DFT results

Compound; Symmetry; Case; Method; Remark; Computed electronic band gap [eV]; expt.
BiF2Cl; Cmcm; -; hybrid DFT (HSE06); -; 4.6; -
monoclinic Ge4SSe2Te; Pm, no. 6; -; GW (G0W0 from r²SCAN); -; 1.2; -
La2Ni2Ga; C2/c; (010) surface, 11.0 Å film; HSEsol; -; 0.0; -
Rb2CrCl4; I4/mmm; (100) surface, 7.4 Å film; DFT (r2SCAN); doubtful; 0.2; -
orthorhombic Ba5P4 (001); Cmce, no. 64; 4.2 Å slab; HSE12s; -; 0.5; -
tetragonal F4O2Rb2Te; I4/m, no. 87; -; hybrid DFT (HSE06); -; 5.4; -
Al2O3; P63/mmc; (10-10) surface, 10.5 Å film; r²SCAN+D3(BJ); -; 3.2; bulk Al2O3 (phase not stated): band gap = 8.7 eV (approximate value)
YGaSe2; R-3m; (11-20) surface, 8.1 Å film; hybrid DFT (HSE06); -; 1.8; -
orthorhombic Br2Cs3ORb; Immm, no. 71; -; PBE0-1/3; -; 3.1; -
monoclinic AgCuGe2P2S2; Pm, no. 6; -; hybrid DFT (HSE06); doubtful; 0.4; -
orthorhombic Co4CrFe3; Fmm2, no. 42; -; DFT (PBEsol); -; 0.0; -
1T-tantalum diselenide; -; -; HSE12s; -; 0.0; TaSe2 (P63/mmc): band gap = 0 eV (a metal, no gap)
tetragonal Al3Fe2Ir (110); P4/mmm, no. 123; 4.1 Å slab; mBEEF; -; 0.0; -
Ti3InS6; R-3; (11-20) surface, 11.6 Å film; hybrid DFT (HSE06); -; 0.0; -
half-Heusler DyPtSb; -; -; PBEsol+SOC; -; 0.0; -
Mg4Zr4Cu3AgIn4; P-43m; -; BEEF-vdW; -; 0.0; -